| Compound | Symmetry | Method | Result | experiment |
|---|---|---|---|---|
| Sn2InKS6 | Cm, #8 | r2SCAN+rVV10 | enthalpy of formation -0.80 eV atom⁻¹ | - |
| BeNaSb | P-6m2, #187 | HSEsol | computed E_gap 0.43 eV | - |
| VCoKO4 | I-4, #82 | PBE | ρ_calc 2.85 g cm⁻³; formation energy ΔE_cp relative to the most competing phases 45 meV per atom; cohesive energy 5.30 eV atom⁻¹ | - |
| Mg6Sn2Si | Immm | r2SCAN | ρ_calc 3.14 g cm⁻³; formation energy ΔE_cp relative to the most competing phases 11 meV per atom; cohesive energy 2.61 eV atom⁻¹ | - |
| 2H-cadmium(II) iodide | - | HSEsol | mean atomic volume 36.4 Å3/atom | CdI2 (P3m1): volume 35.47 Å³/atom (diffraction) |
| Sc2CS | P6_3/mmc, #194 | HSE06 | computed min. direct gap 1.30 eV | - |
| TiMn2O6 | P1, #1 | r2SCAN+rVV10 | magnetization M 0.00 μ_B/atom | - |
| NbNaSe2 | P6_3/mmc, #194 | optB86b-vdW | magnetization M 0.00 μ_B/atom | - |
| barium digermanide | P4_332, #212 | r2SCAN | magnetization M 0.00 μ_B/atom | - |
| AgLi2Sb | Fm-3m, #225 | r2SCAN+rVV10 | magnetization M 0.00 μ_B/atom | - |
| La2MgMnO6 | Fm-3m | r2SCAN+U | enthalpy of formation -3.17 eV atom⁻¹ | - |
| NbRhSn | P63/mmc | PBE | ρ_calc 9.93 g cm⁻³; cohesive energy 5.65 eV atom⁻¹; density of states at the Fermi energy 0.69 per eV per atom | NbRhSn (AgAsMg type, F-43m): density 9.06 g/cm³ (powder, X-ray density) |